First-principles data

* BaSrRu2O6 (space group Imm2), +3% uniaxial strain along [010]: PBEsol volume 12.5 Å³/atom
* cubic GeHfN8Si4 (space group F-43m): PET-MAD-S 1.6+D3(BJ) (machine-learned potential) volume 9.2 Å³/atom
* gray arsenic (space group R-3m): LDA volume 21.1 Å³/atom [experiment: volume = 21.33 Å³/atom (78 K, diffraction)]
* monoclinic NbSi4W (space group C2/m), (001) biaxial strain, ε = -3%: r2SCAN volume 13.5 Å³/atom
* trigonal Mg4SeTe3 (space group P3m1), (0001) biaxial strain, ε = +1.5%: PET-OMat-S (machine-learned potential) volume 33.1 Å³/atom
* cubic CoFe2Ni (space group Fm-3m), at 6 gigapascals: EAM (force field) volume 11.1 Å³/atom
* rhombohedral N5Nb2Ti2Zr (space group R3m): r2SCAN volume 10.5 Å³/atom
* tetragonal Al3AsP2 (space group I-4m2): vdW-DF2 volume 23.1 Å³/atom
* NiAs-type IrSn: PBEsol volume 19.2 Å³/atom [experiment: volume = 19.05 Å³/atom (diffraction)]
* w-boron nitride (space group P6_3mc): PBE+D4 volume 5.9 Å³/atom [experiment: BN (F-43m): volume = 5.91 Å³/atom (diffraction)]
* monoclinic Al2GaN4Sc (space group Cm), under uniaxial strain of -3% in the [010] direction: r2SCAN volume 11.5 Å³/atom
* rhombohedral Cl2CuLi (space group R-3m), at 9 gigapascals: PW91 volume 14.8 Å³/atom